{"formula": "Hf₃Ta₂S₆Se₄", "sg": "P3m1, trigonal", "xc": "PBE+D3(BJ)", "formation energy [eV per atom]": -1.30}
{"formula": "W₄Ta₃", "sg": "C2/m, monoclinic", "xc": "LDA", "density of states within about 0.2 eV of the Fermi level [states/eV per atom]": 0.526}
{"formula": "CoSe", "sg": "P63mc", "case": "at 3 GPa", "xc": "r²SCAN+rVV10", "density of states within about 0.2 eV of the Fermi level [states/eV per atom]": 0.721, "mean Fermi velocity [10⁵ m/s]": 3.828}
{"formula": "ZnIn₂Se₄", "sg": "Aem2, orthorhombic", "xc": "PBE", "calculated smallest direct gap [eV]": 0.974, "measured": "ZnIn2Se4 (alloy, I-42m): smallest direct gap = 1.82 eV"}
{"formula": "WVS2Te2", "case": "sheet", "xc": "LDA", "remark": "doubtful", "work function [eV]": 4.91}
{"formula": "ScCu2InO4", "sg": "P-3m1", "case": "-2% biaxial strain in the (0001) plane", "xc": "PET-OMAD-S+D3(BJ) (machine-learned potential)", "volume [Å³ per atom]": 12.5}
{"formula": "CdZn₂Ga₂O₆", "sg": "R3m, rhombohedral", "xc": "PBEsol", "remark": "doubtful: the gap is so narrow that the bands may be inverted", "mean electron effective mass [electron masses]": 0.13}
{"formula": "TaSi", "sg": "P6₃/mmc, hexagonal", "xc": "r2SCAN", "lowest optical phonon at the zone centre (negative if imaginary) [cm⁻¹]": 71.80}
{"formula": "PtNiSi", "sg": "F4̄3m, cubic", "xc": "PBE", "formation energy [eV per atom]": -0.57}
{"formula": "Hf3GeO8", "sg": "P-4m2", "case": "at 12 GPa", "xc": "HSE06@PBE", "calculated smallest direct gap [eV]": 2.633}
{"formula": "CaCu5", "sg": "P6/mmm", "case": "+1% biaxial strain in the (0001) plane", "xc": "PET-OMAD-S (machine-learned potential)", "energy relative to the unstrained cell [meV/atom]": 1.355, "mean in-plane stress, positive in tension [GPa]": 1.496}
{"formula": "Ta₂O₅", "sg": "Cmmm, orthorhombic", "case": "(001)-plane biaxial strain: +4.5%", "xc": "RPBE", "remark": "doubtful", "mean electron effective mass [electron masses]": 0.42}
{"formula": "γ-Fe", "xc": "PBE", "remark": "not the ground state; doubtful", "bulk modulus [GPa]": 205, "measured": "bulk modulus = 127 GPa (fcc, zero-pressure value from linear pressure fit, synchrotron X-ray diffraction)"}
{"formula": "TiTaCo6", "sg": "P4/mmm", "xc": "LDA", "elastic constant C33 [GPa]": 395.7, "elastic constant C44 [GPa]": 187.1, "Poisson's ratio (Hill average)": 0.283, "longitudinal speed of sound in a polycrystal [km/s]": 6.475, "transverse speed of sound in a polycrystal [km/s]": 3.562, "elastic Debye temperature [K]": 532.2}
{"formula": "GaInSb₂", "sg": "P3m1, trigonal", "xc": "PET-OMAD-S (machine-learned potential)", "remark": "without LO-TO splitting", "highest zone-center phonon frequency [cm⁻¹]": 202}
{"formula": "half-Heusler TiCoSb", "case": "(111)-plane biaxial strain: -2%", "xc": "PBEsol", "remark": "without LO-TO splitting", "highest zone-center phonon frequency [cm⁻¹]": 280, "measured": "unstrained TiCoSb (half-Heusler, F-43m): highest zone-centre phonon = 264 cm⁻¹ (300 K, Raman spectroscopy)"}